Calculated properties

crystal, symmetry, theory, remark, calculated Eg [eV], measured
Pt2TiO6, C2/m, HSE06 hybrid DFT, -, 1.86, -
Ga3LiSb2S2, "P-4m2, tetragonal", TASK, -, 0.75, -
Ti5WO13, P-1, HSE06 hybrid DFT, -, 3.63, -
Bi7La9O16Se8, "Amm2, orthorhombic", HSE06 hybrid DFT, -, 2.80, -
ZrCs3TeI5, "Cmmm, orthorhombic", HSE06 hybrid DFT, -, 1.79, -
NaGeNbO5, "P2_1/c, monoclinic", r2SCAN+rVV10, -, 3.77, -
MnPd3, I4/mmm, r2SCAN meta-GGA, -, 0.00, -
HgZnSe2, P4122, HSE06 hybrid DFT, -, 2.02, -
Al4Be6Si8C11N4, "Cm, monoclinic", r2SCAN+rVV10, -, 0.94, -
KNa9(CN2)4(N3)2, P4/mmm, r2SCAN meta-GGA, -, 2.90, -
Ge9O3N10, P21/m, HSE06 hybrid DFT, -, 3.62, -
NiAs-type AlAs, P63/mmc, HSE06 hybrid DFT, -, 0.00, AlAs (F-43m): band gap = 2.16 eV (approximate)
MgGe2O5, "Pmma, orthorhombic", HSE06 hybrid DFT, -, 4.74, -
hafnium tin oxide (HfSn3O8), "Cmmm, orthorhombic", HSE06 hybrid DFT, -, 3.72, -
CF7NO, "R3m, rhombohedral", HSE06 hybrid DFT, -, 8.09, -
cesium niobium tungsten telluride (CsNbWTe4), "Pbcm, orthorhombic", HSE06 hybrid DFT, -, 1.25, -
GeSi4As4, "Pa-3, cubic", r2SCANh, -, 1.09, -
yttrium molybdenum oxide (Y2Mo3O12), "C2/c, monoclinic", HSE06 hybrid DFT, -, 4.63, "Y2Mo3O12 (phase not stated): optical gap = 4.1 eV (undoped, sol-gel sample, absorbs water, optical absorption)"
GaZnSrSi5As2, "P3m1, trigonal", HSE06 hybrid DFT, -, 0.00, -
terbium hafnium oxide (Tb4Hf3O12), "P-1, triclinic", HSE06 hybrid DFT, 4f levels left out, 6.01, -
indium aluminum oxide (InAlO3), "C2/m, monoclinic", r2SCAN meta-GGA, -, 3.25, -
ordered Ba0.8Sr0.2O, "I4/m, tetragonal", r2SCAN meta-GGA, -, 2.53, -
iron platinum phosphide (FePtP6), "Pn-3, cubic", r2SCAN meta-GGA, -, 0.09, -
Sr2GaSbO6, I4/m, HSE06 hybrid DFT, -, 3.32, "band gap = 3.52 eV (powder, 295 K, diffuse reflectance)"